1. As4SeS3Cl4 (Cm): rVV10 calculated electronic band gap 1.23 eV
2. InTe (R3m), (0001) plane strained biaxially by -4.5%: HSE06+D3(BJ) calculated electronic band gap 1.08 eV; vs lab value: unstrained InTe (I4/mcm): band gap 0.22 eV (polycrystal, optical absorption)
3. anatase-type TaNO: PBEsol calculated electronic band gap 1.46 eV; vs lab value: TaNO (P21/c): band gap 2.5 eV (approximate value)
4. Cs2Rb2OAt2 (I4/mmm): PBE0 calculated electronic band gap 2.72 eV
5. Ba2YAsO6 (Fm-3m), in the Ba2ScAsO6 lattice: HSE06 calculated electronic band gap 6.05 eV
6. Pd4CuSi3 (P4/mmm): r2SCAN calculated electronic band gap 0.00 eV
7. La4Se3SCl4 (Pm): evGW0@PBEsol calculated electronic band gap 2.90 eV
8. CaMg2As2 (P-3m1): DD-PBE0 calculated electronic band gap 1.82 eV
9. MgPb2Br5Cl (Cm): HSE06 calculated electronic band gap 3.94 eV
10. Ba2NiGe (Cm): HSEsol calculated electronic band gap 0.00 eV
11. MgZnPbSnS4 (P2/m): HSE06 calculated electronic band gap 0.43 eV
12. Cd2HgZnS4 (R3m), +2% uniaxial strain along [1-100]: evGW0@r²SCAN calculated electronic band gap 1.51 eV
13. Ba3Zr2SnO9 (P-3m1): HISS+SOC calculated electronic band gap 6.29 eV
14. CoS (P4/nmm): HSE06+D3(BJ) (remark: doubtful: it relaxed to a cell whose proportions differ from the given one's by over 8%) calculated electronic band gap 0.00 eV
15. HfSn3S6Se2 (C2/m): AK13 calculated electronic band gap 1.27 eV
16. Ta2Cu (I4/mmm), on the lattice of Ta2Pt: N12 calculated electronic band gap 0.00 eV
17. ZnS (P6_3mc): PBEsol calculated electronic band gap 2.09 eV; vs lab value: ZnS (phase not stated): band gap 3.6 eV (bulk)
18. Ir5Cd (P4/mmm): HSE06 calculated electronic band gap 0.00 eV
19. Ba4Hf3TiO12 (Amm2): HSE06 calculated electronic band gap 4.51 eV
20. Li2SiS3 (Cmc2_1), at 8 GPa: PBEsol calculated electronic band gap 2.91 eV
21. Ba4Zn3HgAs4 (P1), in the Ca4Zn3HgAs4 lattice: HSE06 calculated electronic band gap 0.75 eV
22. Si2Te3S (Cm): HSE06+D3 (remark: doubtful: it relaxed to a cell whose proportions differ from the given one's by over 8%) calculated electronic band gap 1.69 eV
23. SrCaAu2Ga2 (P-3m1), uniaxial strain ∥ [1-100]: -0.75%: LAK calculated electronic band gap 0.00 eV
24. Y2O2Te (P-3m1): r²SCAN-L calculated electronic band gap 1.02 eV